With r²SCAN+rVV10, we obtain for Bi2RuO7 in Cmcm a cell volume per atom of 15 Å3/atom. With r²SCAN+rVV10, we obtain for BiCu2O6P in Pnma a cell volume per atom of 12 Å3/atom. Measurements on BiCu2O6P (Pnma) find a volume of 11.86 Å³/atom (diffraction).